DFT results

PbBi, (110)-cut slab, parent-cubic {100} orientation, thickness of about 12 Å, with replacement of the outermost lead by gallium / PBE / WF 3.88 eV
Ni2In3, (0001)-cut slab, ~10 Å thick, outermost In replaced by Al / vdW-DF / WF 4.19 eV
PdTe2 (10-10) (space group No. 164), 17.7 Å slab / rev-vdW-DF2 / WF 4.95 eV
ScIr3, (111)-cut slab, ~9 Å thick, outermost Sc replaced by Ti / r2SCAN / WF 4.89 eV
Ti2VCN2 (11-20) (space group No. 156), 7.4 Å slab / PBEsol / WF 3.53 eV
LaPdGa3 (100) (space group No. 119), 6.3 Å slab / LDA / WF 3.89 eV
Zr2NbC2N (10-10) (space group No. 164), 11.2 Å slab / PBEsol / WF 3.68 eV
ThPd2Si2 (100) (space group No. 139), 6.3 Å slab / LDA / WF 4.33 eV
Ti2CN (space group P4/mmm), (110) surface, 6.4 Å film / PBE / WF 3.45 eV
CaF2-type PtAl2 (110), 12.5 Å slab / r2SCAN / WF 4.61 eV
graphite (C) (space group P63/mmc), sheet, 5 layers / rev-vdW-DF2 (remark: doubtful) / WF 4.49 eV [lab value: C (graphene, P63/mmc): work function = 4.6 eV (monolayer)]
rock-salt TiC (001) (space group No. 225), 8.6 Å slab / PBE / WF 4.42 eV [lab value: work function = 3.8 eV ((001) face, experiment quoted from Oshima et al.)]
AuGa (001) (space group No. 62), 12.9 Å slab / PBE / WF 4.22 eV
Fe3Co2, (0001)-cut slab, ~8 Å thick ({111} of the parent cubic lattice) / r2SCAN / WF 4.43 eV
CoB (100) (space group No. 62), 7.6 Å slab / PBEsol / WF 4.44 eV
CuAsN2 (110) (space group No. 122), 9.6 Å slab / PBE / WF 5.11 eV
Rh, (111)-cut slab, ~11 Å thick, outermost Rh replaced by Pd / WC / WF 5.23 eV
In4GaAs2Bi3 (100) (space group No. 119), 9.2 Å slab / LDA / WF 4.34 eV
PbSnSe2Te, 2D sheet / PBE (remark: doubtful) / WF 5.36 eV
Al (111), 11.6 Å slab / PBEsol / WF 4.18 eV [lab value: work function = 4.25 eV (single crystal, (111) face, clean surface)]
BeZnSi2C2S2, 2D sheet / vdW-DF-cx (remark: doubtful) / WF 4.27 eV
Na2CuO2 (space group Immm), (010) surface, 4.5 Å film / PBE / WF 2.77 eV
AlSb, (100)-cut slab, ~14 Å thick, outermost Sb replaced by P / r²SCAN+rVV10 / WF 4.47 eV
Al2TaNbTe8, sheet / r2SCAN (remark: doubtful) / WF 4.94 eV
FeAl, (110)-cut slab, around 8 Å in thickness / PBEsol / WF 4.64 eV
CuAuSn (space group I4/mmm), (001) surface, 13.0 Å film / PBE / WF 4.48 eV
ZrTi2N2O (110) (space group No. 107), 4.4 Å slab / r2SCAN / WF 2.44 eV
MnP-type NiSi (001), 14.0 Å slab / PBE / WF 4.47 eV [lab value: NiSi (Pnma): work function = 4.84 eV (approximate value)]
PdNiSi2 (001) (space group No. 4), 4.6 Å slab / r2SCAN / WF 4.79 eV
clinocervantite (SbO2), (001) slab, 3.9 Å slab / PW91 / WF 5.88 eV
TiSe (001) (space group No. 62), 9.3 Å slab / LDA / WF 4.18 eV
CrN (space group P-6m2), (11-20) surface, 9.4 Å film / vdW-DF-C09 / WF 4.56 eV